Calculated properties

When Pb7Bi4Se13 (C2/m) (+0.5% uniaxial strain along [100]) is calculated with DFT-PBEsol, the V/N is 28.6 Å³/atom. Measurements on unstrained Pb7Bi4Se13 (C2/m) find a volume of 28.80 Å³/atom (300 K, diffraction). When α-tin is calculated with r2SCAN+rVV10, the V/N is 34.9 Å³/atom. Experimentally, it has a volume of 34.19 Å³/atom (diffraction). When lithium fluoride (F-43m) (at 6 GPa) is calculated with DFT-PBEsol, the V/N is 9.1 Å³/atom. As measured, LiF (Fm-3m) at ambient pressure has a volume of 8.17 Å³/atom (diffraction). We ran DFT-PBEsol on ordered Hf0.5Ti0.5Si (Pmn21) and found that its V/N is 15.6 Å³/atom. We ran DFT-PBE on HgBiS2 (P3m1) and found that its V/N is 29.5 Å³/atom. We ran LAK on NiAu2InSn (P3m1) and found that its V/N is 21.4 Å³/atom. When RbLi2BaSe4 (I4mm) is calculated with PET-OMat-S (machine-learned potential), the V/N is 26.6 Å³/atom. We ran DFT-PBE on B82 Ni2In (at 8 GPa) and found that its V/N is 13.4 Å³/atom. In the lab, Ni2In (P63/mmc) at ambient pressure shows a volume of 12.97 Å³/atom (diffraction). We ran DFT-PBEsol on SrRuO2S (P4/mmm) and found that its V/N is 15.0 Å³/atom. We ran DFT-PBEsol on NaTiNBr (R3m) (+1.5% biaxial strain in the (0001) plane) and found that its V/N is 16.2 Å³/atom. When TaWAl (P-6m2) is calculated with DFT-PBEsol, the V/N is 16.6 Å³/atom. When Tl2MnGeTe4 (I-42m) (-2.4% biaxial strain in the (001) plane) is calculated with DFT-PBEsol, the V/N is 28.2 Å³/atom. Experiment gives unstrained Tl2MnGeTe4 (I-42m) a volume of 30.70 Å³/atom (175 K, diffraction).